{"formula": "MnAlSi", "sg": "I4mm", "xc": "r2SCAN", "average volume per atom [Å³ per atom]": 11.9}
{"formula": "ZrPO3N", "sg": "C2/m", "xc": "r2SCAN+D4", "theoretical bandgap energy [eV]": 3.89}
{"formula": "Ca3Pb4Ge", "sg": "I4/mcm", "xc": "r2SCAN", "average volume per atom [Å³ per atom]": 29.0}
{"formula": "ScNi", "sg": "Pm-3m", "xc": "PBE", "E_f [eV/atom]": -0.51, "experiment": "formation enthalpy = -89.3 kJ/mol, or -0.463 eV per atom (give or take 0.024, by direct synthesis calorimetry)"}
{"formula": "K2ZnCl4", "sg": "Pnma", "xc": "HSE06", "theoretical lowest direct bandgap [eV]": 5.96}
{"formula": "RbNaO", "sg": "P4/nmm", "xc": "PBEsol, at 300 K with vibrations", "V(300 K) from PBEsol including phonons [Å³ per atom]": 18.36}
{"formula": "YbGa2", "sg": "P63/mmc", "xc": "PBEsol", "electrical resistivity of a square nanowire 8 nm wide at 300 K [μΩ-cm]": 36.0}
{"formula": "Li6NCl3", "sg": "Fm-3m", "xc": "r2SCAN+D4", "E_f [eV/atom]": -1.37}
{"formula": "Mg2Sb", "sg": "F-43m", "xc": "r2SCAN", "lowest principal plasma energy [eV]": 5.98, "α_sol (flat surface) [%]": 43, "localised surface plasmon Q factor (−ε1/ε2) for 250 nm light": 1.16, "spectral reflectance at 250 nm [%]": 63, "luminous transmittance in daylight (10 nm film) [%]": 20, "reflectance contrast between polarisations at 250 nm [points]": 0}
{"formula": "RaCd2As2", "sg": "I4/mmm", "xc": "r2SCAN", "largest principal effective mass of holes [m₀]": 1.18, "hole density-of-states effective mass [m₀]": 0.44, "vertical energy spacing from the valence band edge to the next band below [eV]": 0.40, "minimum splitting between the top two valence bands near the VBM [eV]": 0.32, "contrast in directionality between electrons and holes": 13.7, "max(⟨me*⟩, ⟨mh*⟩) [m₀]": 0.21}
{"formula": "RbK7ZnSn", "sg": "P3m1", "case": "wavelength: 633, thickness: 10", "xc": "r2SCAN, from the optical spectrum", "plasma frequency of the Drude term [eV]": 3.21}
{"formula": "AgHCO3", "sg": "P-1", "xc": "HSE06", "theoretical lowest direct bandgap [eV]": 4.00}
{"formula": "BeC2H6", "sg": "Ibam", "xc": "the Bethe-Salpeter equation for an X-ray absorption spectrum (on r2SCAN's bands)", "Be K-edge XANES first-peak cross section (BSE) [Mb]": 10.8}
{"formula": "PdCd2", "sg": "Pnma", "xc": "r2SCAN", "E_f [eV/atom]": -0.33}
{"formula": "Ba2Sc2Pb2O", "sg": "I4/mmm", "xc": "LDA", "magnetization M [μB per atom]": 0.00}
{"formula": "TcRh3", "sg": "P-3m1", "xc": "r2SCAN", "density ρ [g/cm3]": 12.19, "formation energy with respect to competing phases [meV/atom]": 90, "E_coh per atom [eV/atom]": 5.69, "density of states at the Fermi level [per eV per atom]": 1.09}
{"formula": "H2Si2O3", "sg": "P6mm", "xc": "HSE06", "theoretical bandgap energy [eV]": 7.96}
{"formula": "Na2UTiO6", "sg": "P21/c", "xc": "r2SCAN", "theoretical bandgap energy [eV]": 2.26}
{"formula": "NbW2B4", "sg": "Immm", "xc": "PBE", "density ρ [g/cm3]": 12.01, "formation energy with respect to competing phases [meV/atom]": 4, "E_coh per atom [eV/atom]": 7.49, "density of states at the Fermi level [per eV per atom]": 0.33}
{"formula": "Ge2S3", "sg": "P-31m", "xc": "r2SCAN+rVV10", "magnetization M [μB per atom]": 0.00}
{"formula": "SiN", "sg": "Pnnm", "xc": "r2SCAN", "density ρ [g/cm3]": 2.80, "E_coh per atom [eV/atom]": 5.71, "experiment": "SiN (phase not stated): density = 3.17 g/cm³ (silicocyanogen, (Si2N2)x)"}
{"formula": "SrPtO3", "sg": "Cmcm", "xc": "r2SCAN", "E_f [eV/atom]": -1.72}
{"formula": "CaPbTi2O6", "sg": "Pmc21", "xc": "r2SCAN", "density ρ [g/cm3]": 6.14, "formation energy with respect to competing phases [meV/atom]": 21, "E_coh per atom [eV/atom]": 6.11}
{"formula": "Nb3O7F", "sg": "Cmm2", "xc": "r2SCAN", "density ρ [g/cm3]": 4.29, "formation energy with respect to competing phases [meV/atom]": 54, "E_coh per atom [eV/atom]": 6.55, "experiment": "Nb3O7F (orthorhombic, Cmmm): density = 4.37 g/cm³ (calculated from X-ray cell)"}